crystal & space group & case & method & result & measured \\
\hline
W2AgPt & Pmm2 & - & r2SCAN meta-GGA & Poisson's ratio (Voigt–Reuss–Hill average) 0.351; longitudinal wave speed c$_L$ in a polycrystal 4.599 km s⁻¹; speed of sound (shear waves, polycrystal) 2.202 km s⁻¹; Debye temperature from elastic constants 294.7 K & - \\
In$_2$CuAg & Pmm2, no. 25 & - & DFT (PBEsol) & Poisson's ratio (Voigt–Reuss–Hill average) 0.406; longitudinal wave speed c$_L$ in a polycrystal 3.309 km s⁻¹; speed of sound (shear waves, polycrystal) 1.315 km s⁻¹; Debye temperature from elastic constants 167.3 K & - \\
B2 cesium iodide & - & - & DFT (PBEsol) & Poisson's ratio (Voigt–Reuss–Hill average) 0.244; longitudinal wave speed c$_L$ in a polycrystal 2.225 km s⁻¹; speed of sound (shear waves, polycrystal) 1.295 km s⁻¹; Debye temperature from elastic constants 119.7 K & Poisson's ratio = 0.268 (CsCl structure, polycrystal, 298 K, Voigt-Reuss-Hill average of single-crystal constants, from single-crystal elastic constants), longitudinal speed of sound = 2.212 km/s (CsCl structure, polycrystal, derived from elastic constants and density, VRH average), transverse speed of sound = 1.276 km/s (CsCl type, 286 K, Hill average from single-crystal constants, ultrasonic pulse), Debye temperature = 125.6 K (from elastic constants, elastic constants at 4.2 K) \\
sodium hydride & Fm$\bar{3}$m, no. 225 & - & DFT (PBE) & Poisson's ratio (Voigt–Reuss–Hill average) 0.174; longitudinal wave speed c$_L$ in a polycrystal 5.942 km s⁻¹; speed of sound (shear waves, polycrystal) 3.732 km s⁻¹; Debye temperature from elastic constants 506.3 K & - \\
boron nitride & F$\bar{4}$3m, no. 216 & - & DFT (PBEsol) & Poisson's ratio (Voigt–Reuss–Hill average) 0.124; longitudinal wave speed c$_L$ in a polycrystal 16.06 km s⁻¹; speed of sound (shear waves, polycrystal) 10.52 km s⁻¹; Debye temperature from elastic constants 1902 K & Poisson's ratio = 0.12 (single crystal, dense-aggregate value from single-crystal elastic constants), longitudinal speed of sound = 16420 m/s, or 16.42 km/s (zincblende, orientational average, from measured elastic moduli), transverse speed of sound = 10780 m/s (zincblende, orientational average, from measured elastic moduli), Debye temperature = 1700 K (zincblende, derived from infrared spectrum, infrared spectroscopy) \\
antifluorite potassium sulfide & - & - & DFT (PBEsol) & Poisson's ratio (Voigt–Reuss–Hill average) 0.289; longitudinal wave speed c$_L$ in a polycrystal 4.274 km s⁻¹; speed of sound (shear waves, polycrystal) 2.326 km s⁻¹; Debye temperature from elastic constants 242.0 K & - \\
gold(I) sulfide & Pn$\bar{3}$m, no. 224 & - & DFT (PBEsol) & Poisson's ratio (Voigt–Reuss–Hill average) 0.479; longitudinal wave speed c$_L$ in a polycrystal 2.960 km s⁻¹; speed of sound (shear waves, polycrystal) 0.591 km s⁻¹; Debye temperature from elastic constants 69.82 K & - \\
zinc-blende GaP & F-43m & - & DFT (PBEsol) & Poisson's ratio (Voigt–Reuss–Hill average) 0.242; theoretical Vickers hardness (H$_v$, empirical model) 7.957 GPa; longitudinal wave speed c$_L$ in a polycrystal 6.104 km s⁻¹; speed of sound (shear waves, polycrystal) 3.561 km s⁻¹; Debye temperature from elastic constants 432.4 K & Poisson's ratio = 0.31 (single crystal), Knoop hardness = 9 GPa, longitudinal speed of sound = 6.32 km/s (298 K), transverse speed of sound = 3.75 km/s, Debye temperature = 446 K (sphalerite) \\
rock-salt BaSe & Fm-3m & - & PET-OMAD-S (machine-learned potential) & Poisson's ratio (Voigt–Reuss–Hill average) 0.276; longitudinal wave speed c$_L$ in a polycrystal 3.617 km s⁻¹; speed of sound (shear waves, polycrystal) 2.012 km s⁻¹; Debye temperature from elastic constants 203.3 K & - \\
cubic BAs & F-43m & at 4 GPa & DFT (PBEsol) & Poisson's ratio (Voigt–Reuss–Hill average) 0.165; longitudinal wave speed c$_L$ in a polycrystal 7.870 km s⁻¹; speed of sound (shear waves, polycrystal) 4.986 km s⁻¹; Debye temperature from elastic constants 691.0 K & BAs (cubic, F-43m) at ambient pressure: Poisson's ratio = 0.22; BAs (zincblende, F-43m) at ambient pressure: Debye temperature = 800 K \\
rock-salt RbH & Fm-3m & - & DFT (PBE) & Poisson's ratio (Voigt–Reuss–Hill average) 0.201; longitudinal wave speed c$_L$ in a polycrystal 2.972 km s⁻¹; speed of sound (shear waves, polycrystal) 1.819 km s⁻¹; Debye temperature from elastic constants 197.7 K & - \\
zinc-blende GaAs & F-43m & - & DFT (PBEsol) & Poisson's ratio (Voigt–Reuss–Hill average) 0.244; theoretical Vickers hardness (H$_v$, empirical model) 6.487 GPa; longitudinal wave speed c$_L$ in a polycrystal 4.901 km s⁻¹; speed of sound (shear waves, polycrystal) 2.850 km s⁻¹; Debye temperature from elastic constants 332.5 K & Poisson's ratio = 0.244 (isotropic average of measured elastic constants), Vickers hardness = 6.8 GPa (load 0.5 N, 295 K), longitudinal speed of sound = 5.12 km/s, transverse speed of sound = 3.35 km/s (single crystal, 300 K, piezoelectrically active shear mode), Debye temperature = 344 K (0 K) \\
rock-salt BaS & Fm-3m & -0.5% biaxial strain in the (001) plane & DFT (PBEsol) & Poisson's ratio (Voigt–Reuss–Hill average) 0.269; longitudinal wave speed c$_L$ in a polycrystal 4.336 km s⁻¹; speed of sound (shear waves, polycrystal) 2.437 km s⁻¹; Debye temperature from elastic constants 255.2 K & - \\
NaCl-type strontium sulfide & - & - & DFT (PBEsol) & Poisson's ratio (Voigt–Reuss–Hill average) 0.233; longitudinal wave speed c$_L$ in a polycrystal 5.160 km s⁻¹; speed of sound (shear waves, polycrystal) 3.044 km s⁻¹; Debye temperature from elastic constants 336.5 K & - \\
aluminum nitride & F$\bar{4}$3m, no. 216 & - & DFT (PBEsol) & Poisson's ratio (Voigt–Reuss–Hill average) 0.253; longitudinal wave speed c$_L$ in a polycrystal 10.56 km s⁻¹; speed of sound (shear waves, polycrystal) 6.072 km s⁻¹; Debye temperature from elastic constants 917.3 K & AlN (P63mc): Poisson's ratio = 0.25 (ceramic, hot-pressed), longitudinal speed of sound = 10800 m/s, Debye temperature = 950 K; AlN (wurtzite, P63mc): transverse speed of sound = 6333 m/s \\
cubic barium chloride & Fm$\bar{3}$m, no. 225 & - & DFT (PBEsol) & Poisson's ratio (Voigt–Reuss–Hill average) 0.330; longitudinal wave speed c$_L$ in a polycrystal 3.756 km s⁻¹; speed of sound (shear waves, polycrystal) 1.893 km s⁻¹; Debye temperature from elastic constants 199.7 K & - \\
TiNbSiGe & Cmm2 & - & DFT (PBEsol) & Poisson's ratio (Voigt–Reuss–Hill average) 0.306; longitudinal wave speed c$_L$ in a polycrystal 6.085 km s⁻¹; speed of sound (shear waves, polycrystal) 3.216 km s⁻¹; Debye temperature from elastic constants 429.5 K & - \\
silver & - & at 6 GPa & DFT (PBEsol) & Poisson's ratio (Voigt–Reuss–Hill average) 0.370; longitudinal wave speed c$_L$ in a polycrystal 4.350 km s⁻¹; speed of sound (shear waves, polycrystal) 1.977 km s⁻¹; Debye temperature from elastic constants 263.6 K & Ag (Fm-3m) at ambient pressure: longitudinal speed of sound = 3.6 km/s (approximate), transverse speed of sound = 1.59 km/s (293 K, isotropic solid), Debye temperature = 227.3 K (compiled low-temperature limit); Ag (fcc, Fm-3m) at ambient pressure: Poisson's ratio = 0.37 \\
Au2Bi & Fd-3m & - & DFT (PBEsol) & Poisson's ratio (Voigt–Reuss–Hill average) 0.392; longitudinal wave speed c$_L$ in a polycrystal 3.178 km s⁻¹; speed of sound (shear waves, polycrystal) 1.339 km s⁻¹; Debye temperature from elastic constants 163.8 K & Debye temperature = 153 K (cubic Laves phase, single crystal, calorimetric, low-temperature heat capacity) \\
fluorite-type strontium chloride & - & at 1.5 GPa & DFT (PBEsol) & Poisson's ratio (Voigt–Reuss–Hill average) 0.341; longitudinal wave speed c$_L$ in a polycrystal 4.486 km s⁻¹; speed of sound (shear waves, polycrystal) 2.205 km s⁻¹; Debye temperature from elastic constants 247.0 K & SrCl2 (fluorite, Fm-3m) at ambient pressure: Poisson's ratio = 0.313 (single crystal, 300 K, isotropic Hill average from single-crystal elastic constants, ultrasonic pulse), longitudinal speed of sound = 4.307 km/s (300 K, Hill average from single-crystal constants, resonance), transverse speed of sound = 2.168 km/s (single crystal, 300 K, isotropic Hill average from single-crystal elastic constants, ultrasonic pulse), Debye temperature = 235.7 K (300 K, from elastic constants, from Hill average velocities, pulse ultrasonic elastic constants) \\
zinc blende tin carbide & F$\bar{4}$3m, no. 216 & - & DFT (PBEsol) & Poisson's ratio (Voigt–Reuss–Hill average) 0.232; longitudinal wave speed c$_L$ in a polycrystal 6.085 km s⁻¹; speed of sound (shear waves, polycrystal) 3.596 km s⁻¹; Debye temperature from elastic constants 471.2 K & - \\
indium antimonide & - & - & PET-OMAD-S (machine-learned potential) & Poisson's ratio (Voigt–Reuss–Hill average) 0.293; longitudinal wave speed c$_L$ in a polycrystal 3.749 km s⁻¹; speed of sound (shear waves, polycrystal) 2.028 km s⁻¹; Debye temperature from elastic constants 206.7 K & Poisson's ratio = 0.27 (sphalerite), longitudinal speed of sound = 3.8 km/s, transverse speed of sound = 1.91 km/s (293 K), Debye temperature = 202 K \\
C15 V$_2$Ta & - & - & r2SCAN meta-GGA & Poisson's ratio (Voigt–Reuss–Hill average) 0.423; longitudinal wave speed c$_L$ in a polycrystal 4.900 km s⁻¹; speed of sound (shear waves, polycrystal) 1.793 km s⁻¹; Debye temperature from elastic constants 246.0 K & Poisson's ratio = 0.375 (300 K, resonant ultrasound spectroscopy), Debye temperature = 295 K (polycrystal, from elastic constants, resonant ultrasound spectroscopy) \\
zinc-blende BP & F-43m & - & DFT (PBEsol) & Poisson's ratio (Voigt–Reuss–Hill average) 0.135; theoretical Vickers hardness (H$_v$, empirical model) 24.66 GPa; longitudinal wave speed c$_L$ in a polycrystal 11.35 km s⁻¹; speed of sound (shear waves, polycrystal) 7.372 km s⁻¹; Debye temperature from elastic constants 1065 K & Poisson's ratio = 0.19, Knoop hardness = 3200 kgf/mm² (sphalerite), Debye temperature = 950 K (calorimetric, T→0 limit from published cryogenic heat capacities) \\
Cu$_2$TaTi & Pmmm, no. 47 & - & DFT (PBEsol) & Poisson's ratio (Voigt–Reuss–Hill average) 0.353; longitudinal wave speed c$_L$ in a polycrystal 4.779 km s⁻¹; speed of sound (shear waves, polycrystal) 2.275 km s⁻¹; Debye temperature from elastic constants 315.5 K & - \\
CaF2 & Fm-3m & at 8 GPa & DFT (PBEsol) & Poisson's ratio (Voigt–Reuss–Hill average) 0.323; longitudinal wave speed c$_L$ in a polycrystal 7.291 km s⁻¹; speed of sound (shear waves, polycrystal) 3.730 km s⁻¹; Debye temperature from elastic constants 539.4 K & CaF2 (Fm-3m) at ambient pressure: Poisson's ratio = 0.283 (298 K, adiabatic, Hill average of single-crystal elastic constants, ultrasonic), Debye temperature = 479 K (calorimetric, high-temperature value from specific heat); CaF2 (fluorite, Fm-3m) at ambient pressure: longitudinal speed of sound = 6.674 km/s (295.5 K, Hill average of single-crystal constants, pulse ultrasonic), transverse speed of sound = 3.62 km/s \\
vacancy-ordered double perovskite cesium hexachlorostannate & Fm$\bar{3}$m, no. 225 & - & DFT (PBEsol) & Poisson's ratio (Voigt–Reuss–Hill average) 0.266; longitudinal wave speed c$_L$ in a polycrystal 2.316 km s⁻¹; speed of sound (shear waves, polycrystal) 1.307 km s⁻¹; Debye temperature from elastic constants 138.2 K & - \\
molybdenum & - & - & DFT (PBEsol) & Poisson's ratio (Voigt–Reuss–Hill average) 0.305; longitudinal wave speed c$_L$ in a polycrystal 6.568 km s⁻¹; speed of sound (shear waves, polycrystal) 3.478 km s⁻¹; Debye temperature from elastic constants 465.6 K & Poisson's ratio = 0.31 (polycrystal, 295 K), longitudinal speed of sound = 6.29 km/s (293 K), transverse speed of sound = 3.35 km/s (polycrystal, 295 K), Debye temperature = 460 K (calorimetric, natural isotopic composition) \\
aluminum arsenide & - & - & DFT (PBEsol) & Poisson's ratio (Voigt–Reuss–Hill average) 0.270; longitudinal wave speed c$_L$ in a polycrystal 5.814 km s⁻¹; speed of sound (shear waves, polycrystal) 3.266 km s⁻¹; Debye temperature from elastic constants 380.9 K & Poisson's ratio = 0.26 (zincblende), longitudinal speed of sound = 5.7 km/s (approximate, derived from GaAs/AlAs superlattice line frequencies with elastic model, along growth axis, Raman folded acoustic phonons), Debye temperature = 417 K (cubic, 300 K) \\
zinc blende cadmium sulfide & F$\bar{4}$3m, no. 216 & - & AM05 & Poisson's ratio (Voigt–Reuss–Hill average) 0.355; longitudinal wave speed c$_L$ in a polycrystal 4.181 km s⁻¹; speed of sound (shear waves, polycrystal) 1.983 km s⁻¹; Debye temperature from elastic constants 226.9 K & CdS (P63mc): Poisson's ratio = 0.364 (isotropic average of measured elastic constants), Debye temperature = 210 K (300 K); CdS (hexagonal, point group 6mm, P63mc): longitudinal speed of sound = 4500 m/s (single crystal, extensional mode), transverse speed of sound = 1800 m/s, or 1.8 km/s (single crystal, shear mode) \\
MoTaN$_2$ & Pmm2, no. 25 & - & DFT (PBEsol) & Poisson's ratio (Voigt–Reuss–Hill average) 0.264; longitudinal wave speed c$_L$ in a polycrystal 7.202 km s⁻¹; speed of sound (shear waves, polycrystal) 4.076 km s⁻¹; Debye temperature from elastic constants 620.9 K & - \\
antifluorite magnesium germanide & Fm$\bar{3}$m, no. 225 & - & DFT (PBE) & Poisson's ratio (Voigt–Reuss–Hill average) 0.175; longitudinal wave speed c$_L$ in a polycrystal 5.894 km s⁻¹; speed of sound (shear waves, polycrystal) 3.699 km s⁻¹; Debye temperature from elastic constants 432.3 K & Debye temperature = 492 K (single crystal, from elastic constants) \\